Within HSE06, CuZr$_2$ (C2/m) is found to have a volume of 19.6 Å³/atom. In the lab, CuZr2 (I4/mmm) shows a volume of 19.33 Å³/atom (diffraction).
hexagonal WC (P-6m2) (+2.4% uniaxial strain along [0001]) was studied in HSE12+SOC, where its volume equals 10.4 Å³/atom. In experiments on unstrained WC (P-6m2), the volume is 10.38 Å³/atom (300 K, diffraction).
Within HSE06, HfTi$_2$N$_2$ (C2/m) is found to have a volume of 12.2 Å³/atom.
Within r2SCAN, indium monosulfide (InS) (Pnnm) is found to have a volume of 24.8 Å³/atom. When InS (Pnnm) is measured, the volume is 23.29 Å³/atom (diffraction).